Computed values

According to DFT-r2SCAN, NaAlSe2 [R-3m] has a mean lattice thermal conductivity at 300 K of 3.666 W/(m K), a lattice thermal conductivity across the c axis at 300 K of 4.336 W/(m K), a lattice thermal conductivity along the c axis at 300 K of 2.327 W/(m K) and a mean lattice thermal conductivity at 300 K with a single isotope of each element of 3.723 W/(m K).
At the CHGNet 0.3.0 (machine-learned potential) level, trigonal DyFe₂O₆ [P3̄1m] shows a lowest optical phonon at the zone centre (negative if imaginary) of 43.85 cm⁻¹.
According to MS0, tetragonal YSn₂N₃ [I4/mmm] has an energy of formation of -0.17 eV per atom.
According to DFT-r2SCAN, fcc Ir [Fm3̄m] has a volume of 14.2 Å³ per atom. As measured, it has a volume of 14.15 Å³/atom (diffraction).
At the rVV10 level, monoclinic Sn₂SiGeSe₆ [P2₁] shows a mean electron mass of 0.78 electron masses.
At the DFT-HSE06 level, orthorhombic Zr₃HfCN₃ [Amm2] (in the Zr₃NbCN₃ lattice) (remark: doubtful: the k-mesh, or the interpolation on it, may be too coarse) shows a density of states within about 0.2 eV of the Fermi level of 0.240 states/eV per atom.
According to GFN1-xTB (tight binding), rhombohedral ZrSi₅C₆ [R3] (remark: doubtful) has a hole mass (harmonic mean over directions) of 3.582 m_e.
At the PET-OMat-S (machine-learned potential) level, tetragonal Hf₃Zn₂In [P4/mmm] shows a volume of 19.3 Å³ per atom.